Calculated properties

Task: estimate the PBE result for Li in Im-3m.
Answer: atomic volume 20.3 Å³/atom
When it is measured, the volume is 21.61 Å³/atom (293 K, diffraction).

Task: estimate the PET-OMat-S (machine-learned potential) result for CNTi<sub>2</sub> in P4/mmm.
Answer: atomic volume 9.9 Å³/atom